* zincblende GaAs: PBEsol lattice parameter along the a axis 5.690 Å, average nearest-neighbour interatomic distance 2.464 Å, average distance from As to its 4 nearest neighbors 2.464 Å; vs experimental value: a = 5.653 Å (zincblende, 300 K)
* Pt in Fm-3m, No. 225: PBEsol lattice parameter along the a axis 3.913 Å, volumetric mass density 21.63 g cm⁻³, average nearest-neighbour interatomic distance 2.767 Å, average distance from Pt to its 12 nearest neighbors 2.767 Å; vs experimental value: a = 3.91 Å (fcc, X-ray diffraction), density 21.4 g/cm³ (at STP)
* MgZn2Te3 in Imm2: PBEsol lattice parameter along the a axis 4.356 Å, b lattice parameter 13.14 Å, lattice constant c 6.215 Å
* ScAu3 in P63/mmc, No. 194: PBE lattice parameter along the a axis 5.976 Å, lattice constant c 4.787 Å
* RhCu2Al2 in R3m, No. 160, Si incorporated on the Al sublattice (next to 6 Al, 3 Cu and 3 Rh), doped with 7.14% silicon: r²SCAN lattice parameter along the a axis 2.753 Å, lattice constant c 30.45 Å, average distance from the dopant site to its 12 nearest neighbors 2.633 Å, relative change in mean atomic volume -0.226 %
* InGaNAs in R3m, No. 160, (0001) biaxial strain ε∥ = -1%, ordered-cell indexing: PBE lattice parameter along the a axis 3.774 Å, lattice constant c 18.87 Å
* ordered BiSbS1.5Se1.5 in P1, No. 1: PBE+D3(BJ) lattice parameter along the a axis 4.011 Å, b lattice parameter 4.014 Å, lattice constant c 18.71 Å, volumetric mass density 6.378 g cm⁻³, average nearest-neighbour interatomic distance 2.783 Å, average distance from Se to its 3 nearest neighbors 2.930 Å
* ordered Na0.5Li0.5AlS2 in P3m1, No. 156: PBE lattice parameter along the a axis 3.844 Å, lattice constant c 13.79 Å, volumetric mass density 1.996 g cm⁻³, average nearest-neighbour interatomic distance 2.281 Å, minimum interatomic distance 2.115 Å
* ordered Hf0.25Ti0.75Si2 in C222, No. 21, vanadium incorporated on the Ti sublattice (site 2 of 2), 1/6 substitution: LDA lattice parameter along the a axis 8.189 Å, b lattice parameter 8.508 Å, lattice constant c 4.768 Å, average distance from the dopant site to its 10 nearest neighbors 2.634 Å, relative change in mean atomic volume -1.261 %
* NbMoS2Se2 in P-6m2, No. 187, Bi incorporated on the Mo sublattice, 1/4 substitution: PBE+D3(BJ) lattice parameter along the a axis 3.373 Å, lattice constant c 12.12 Å, average distance from the dopant site to its 6 nearest neighbors 2.783 Å, relative change in mean atomic volume 4.375 %
* K2NiF4-type Rb2MgF4, Na incorporated on the Mg sublattice, 1/5 substitution: PBEsol lattice parameter along the a axis 4.114 Å, lattice constant c 13.79 Å, average distance from the dopant site to its 6 nearest neighbors 2.241 Å, relative change in mean atomic volume 3.488 %
* ordered Ge0.75Si0.25O2 in Cmmm, No. 65, As incorporated on the O sublattice (site 3 of 3), 1/16 substitution: r²SCAN lattice parameter along the a axis 6.925 Å, b lattice parameter 7.281 Å, lattice constant c 5.483 Å, average distance from the dopant site to its 3 nearest neighbors 2.422 Å, relative change in mean atomic volume 28.83 %
* InGaSe2 in R3m, Cd substituting for In, 1 in 7: PBE+D3(BJ) lattice parameter along the a axis 3.915 Å, lattice constant c 23.90 Å, average distance from the dopant site to its 4 nearest neighbors 2.635 Å, relative change in mean atomic volume -0.796 %
* Cd2ZnTe3 in I-4m2, No. 119, Al incorporated on the Zn sublattice, 1/5 substitution: PBEsol lattice parameter along the a axis 4.508 Å, lattice constant c 19.22 Å, average distance from the dopant site to its 4 nearest neighbors 2.700 Å, relative change in mean atomic volume 1.438 %
* orthorhombic GeS in Pnma, No. 62: rVV10 lattice parameter along the a axis 10.82 Å, b lattice parameter 3.726 Å, lattice constant c 4.413 Å, volumetric mass density 3.908 g cm⁻³, average nearest-neighbour interatomic distance 2.487 Å, average spacing between neighboring layers 5.412 Å; vs experimental value: a = 10.47, b = 3.641, c = 4.297 Å (diffraction, on the paper's own axes), density 4.2 g/cm³ (orthorhombic, B16 type)
* ordered Ge0.25Si0.75 in R3, No. 146: PBEsol lattice parameter along the a axis 6.704 Å, lattice constant c 19.19 Å
* TaMoO4 in P21/c, No. 14: PBE lattice parameter along the a axis 5.114 Å, b lattice parameter 5.074 Å, lattice constant c 5.079 Å, volumetric mass density 8.595 g cm⁻³, average nearest-neighbour interatomic distance 2.027 Å, β angle of the conventional unit cell 91.93 degrees
* alpha-LiH2N in I-4, C substituting for N, 25% C: r²SCAN lattice parameter along the a axis 5.001 Å, lattice constant c 10.34 Å, average distance from the dopant site to its 2 nearest neighbors 1.108 Å, relative change in mean atomic volume 4.853 %
* InGaSSe in P3m1: PBE+D3(BJ) lattice parameter along the a axis 3.811 Å, lattice constant c 16.11 Å, volumetric mass density 4.845 g cm⁻³, average nearest-neighbour interatomic distance 2.510 Å, average spacing between neighboring layers 8.056 Å
* Nb2CuAl in Pmmm, No. 47, biaxially strained by +1% in the (001) plane (tetragonal {100}): PBEsol lattice parameter along the a axis 2.851 Å, b lattice parameter 4.031 Å, lattice constant c 5.425 Å
* NaPdPSe4 in Fmmm, No. 69: PBEsol lattice parameter along the a axis 10.55 Å, b lattice parameter 10.55 Å, lattice constant c 12.99 Å
* TiTaC2 in R-3m, No. 166, vanadium incorporated on the Ti sublattice, 1/7 substitution: PBEsol lattice parameter along the a axis 3.090 Å, lattice constant c 15.07 Å, average distance from the dopant site to its 6 nearest neighbors 2.147 Å, relative change in mean atomic volume -0.743 %
* Hf3CN2 in I4/mmm, No. 139: r²SCAN lattice parameter along the a axis 3.221 Å, lattice constant c 13.76 Å
* Rh3Al in P63/mmc, No. 194, Cd incorporated on the Al sublattice, 1/6 substitution: r²SCAN lattice parameter along the a axis 5.424 Å, lattice constant c 4.375 Å, average distance from the dopant site to its 12 nearest neighbors 2.747 Å, relative change in mean atomic volume 1.692 %
* Rh, (0001) film, about 11 Å thick: PBEsol lattice parameter along the a axis 2.696 Å, average nearest-neighbour interatomic distance 2.640 Å, thickness d from the bottommost to the topmost atom 8.561 Å
* RuAl2, (10-10) film, about 15 Å thick ({211} on the underlying cubic axes): PBEsol lattice parameter along the a axis 2.862 Å, b lattice parameter 6.232 Å, average nearest-neighbour interatomic distance 2.509 Å, thickness d from the bottommost to the topmost atom 13.76 Å
* ordered Hg0.5Mg0.5Se in P63mc, No. 186: r²SCAN lattice parameter along the a axis 4.297 Å, lattice constant c 13.96 Å
* CoSbS in P213, No. 198, Cl incorporated on the S sublattice, 1/8 substitution: r²SCAN lattice parameter along the a axis 5.852 Å, average distance from the dopant site to its 4 nearest neighbors 2.483 Å, relative change in mean atomic volume 1.291 %
* ordered In0.5Ga0.5N in P3m1, No. 156, C incorporated on the N sublattice (site 2 of 6), 1/18 substitution: PBE lattice parameter along the a axis 3.396 Å, lattice constant c 16.79 Å, average distance from the dopant site to its 4 nearest neighbors 2.100 Å, relative change in mean atomic volume 0.497 %
* β-InSe, P incorporated on the Se sublattice, 1/16 substitution: PBE+D3(BJ) lattice parameter along the a axis 4.048 Å, lattice constant c 16.56 Å, average distance from the dopant site to its 3 nearest neighbors 2.518 Å, relative change in mean atomic volume -1.017 %
* TaW3S8 in Pmm2, No. 25, In incorporated on the W sublattice (site 3 of 3), 1/6 substitution: r²SCAN+D3(BJ) lattice parameter along the a axis 3.281 Å, b lattice parameter 12.19 Å, lattice constant c 5.692 Å, average distance from the dopant site to its 6 nearest neighbors 2.555 Å, relative change in mean atomic volume 4.035 %
* dyscrasite (Ag3Sb) in Pmm2, No. 25: r²SCAN lattice parameter along the a axis 3.185 Å, b lattice parameter 4.719 Å, lattice constant c 5.241 Å; vs experimental value: a = 3.008, b = 4.828, c = 5.214 Å (on the paper's own axes)